According to hybrid DFT (HSE06), cubic GeTe [Fm-3m] has an a-axis lattice constant of 5.954 Å. In the lab, GeTe (Fm-3m) shows a = 6.01 Å (rocksalt).
At the QSGW level, zinc blende beryllium telluride (structure relaxed at the r²SCAN level) shows a calculated energy band gap of 3.57 eV. Experiment gives it a band gap of 2.8 eV (zinc blende, 300 K, indirect, optical reflection).
At the LAK level, NaCaB5O6(OH)6·5H2O [P-1] shows an a-axis lattice constant of 6.627 Å, a lattice parameter b of 8.730 Å, a unit-cell parameter c of 12.768 Å, an interaxial angle alpha of 105.45 °, a unit-cell angle β of 90.56 ° and a lattice angle γ of 108.64 °.
According to PBE+D3, Cs2Hg3S4 [Ibam] has a formation enthalpy of -0.64 eV/atom.
At the DFT (LDA) level, wurtzite BeO [P63mc] (remark: the highest polar mode's) shows a TO(Γ) frequency of 758 cm⁻¹. In the lab, it shows a zone-centre TO phonon of 723 cm⁻¹ (wurtzite (bromellite), E1).
At the hybrid DFT (HSE06) level, α-K2Hg3Sn2S8 shows a calculated energy band gap of 2.44 eV. In the lab, it shows a band gap of 2.39 eV (α, orthorhombic).
According to DFT (LDA), orthorhombic ytterbium ferrite has a formation enthalpy of -2.51 eV/atom.
At the r2SCAN0 level, HfRh [Pm-3m] shows a Debye temperature θ_D of 314 K. Measurements on HfRh (phase not stated) find a Debye temperature of 270 K (calorimetric, annealed 3 h at 1600 °C, low-temperature specific heat).
According to PBE0, Ni2ZrSn [Fm-3m] has a Debye temperature θ_D of 344 K. When it is measured, the Debye temperature is 318 K (Heusler).
According to BLYP, smithsonite (ZnCO3) [R-3c] has an isotropic shear modulus of 42.1 GPa, a polycrystalline Young's modulus E of 111 GPa, an isotropic Poisson's ratio of 0.324, a second-order elastic constant C11 of 204 GPa, a second-order elastic constant C12 of 101 GPa and a second-order elastic constant C13 of 60.2 GPa.
According to RPBE, HgCr2S4 [Fd-3m] (remark: without LO-TO splitting) has a top zone-centre optical mode of 345 cm⁻¹.
According to r2SCAN+D3, C15 Laves phase CeIr2 has a formation enthalpy of -0.81 eV/atom.
According to RPA, cubic potassium manganese fluoride (r2SCAN+U relaxed structure) has a bulk elastic modulus of 71 GPa. In the lab, it shows a bulk modulus of 64 GPa (cubic perovskite, 298 K, Murnaghan equation of state fit, X-ray diffraction under pressure).
At the MS2 level, chalcopyrite AgFeSe2 shows a m_spin(Fe) of 3.33 μ_B.
At the B3LYP level, Th3P4-type La3Te4 shows an a-axis lattice constant of 9.852 Å. In experiments on it, a = 9.621 Å (Th3P4 type).
According to OFR2, orthorhombic germanium disulfide has a formation enthalpy of -0.36 eV/atom. In the lab, GeS2 (phase not stated) shows a formation enthalpy of -125.4 kJ/mol, or -0.4332 eV/atom (298 K).
According to RPBE, Cs2ZnSn3Se8 [P212121] (remark: it relaxed far from the starting structure) has a formation enthalpy of -0.68 eV/atom.
According to HSEsol, SrMg3SiN4 [I41/a] has a calculated direct band gap of 4.22 eV.
At the BLYP level, Ba3V4O13 [C2/c] (remark: it relaxed far from the starting structure) shows a static relative permittivity of 11.1. In experiments on it, the static permittivity is 9.6 (polycrystal, microwave dielectric measurement).
At the optB86b-vdW level, NaCl-type lithium iodide shows an a-axis lattice constant of 5.957 Å. As measured, LiI (Fm-3m) has a = 6 Å (rock salt, X-ray diffraction).
According to vdW-DF-cx, antifluorite potassium selenide [Fm-3m] has a calculated direct band gap of 2.31 eV.
According to DFT-PBEsol, rock salt sodium fluoride [Fm-3m] has a static relative permittivity of 5.3. Experiment gives it a static permittivity of 5.1 (NaCl structure, 300 K, 500 Hz to 20 MHz).
According to PBEsol, harmonic, on the crystal relaxed again in that, cubic boron arsenide has a frequency of the highest optical mode at Γ with LO–TO splitting of 694 cm⁻¹ and a TO(Γ) frequency of 690 cm⁻¹. In experiments on BAs (F-43m), the zone-centre LO phonon is 714 cm⁻¹ (zinc blende, Raman scattering) and the zone-centre TO phonon is 695 cm⁻¹ (zinc blende, Raman scattering).
According to rVV10, MnSiO3 [P21/c] has a bulk elastic modulus of 84 GPa. Experiment gives it a bulk modulus of 102 GPa (clinopyroxene P21/c).
At the HSEsol level, barium gadolinium niobate double perovskite [I4/m] shows a calculated energy band gap of 4.58 eV.
At the HSEsol level, chalcopyrite cadmium tin arsenide shows a bulk elastic modulus of 60 GPa.
At the HSE06, corrected for spin-orbit coupling level, orthorhombic zinc monoantimonide shows a calculated energy band gap of 0.60 eV. Measurements on ZnSb (Pbca) find a band gap of 0.5 eV.
According to PBE0, α-titanium silicon carbide has a net magnetic moment μ of 0.00 μB per atom.
According to DFT-PBEsol, olivine-type lithium magnesium phosphate has an electronic dielectric constant of 2.73.
At the r2SCAN+D3 level, SrGeO3 (strontium germanate) [Pm-3m] (remark: of the electrons alone, at long wavelengths) shows an index of refraction of 2.06 and a birefringence of 0.000.
At the SCAN level, Li2ZnSnSe4 [Pc] shows a formation enthalpy of -0.90 eV/atom.
At the vdW-DF-cx level, 3R-cuprous ferrite (remark: without LO-TO splitting) shows a top zone-centre optical mode of 680 cm⁻¹. In the lab, it shows a highest zone-centre phonon of 692 cm⁻¹ (delafossite 3R rhombohedral, single crystal, 300 K, polarized micro-Raman).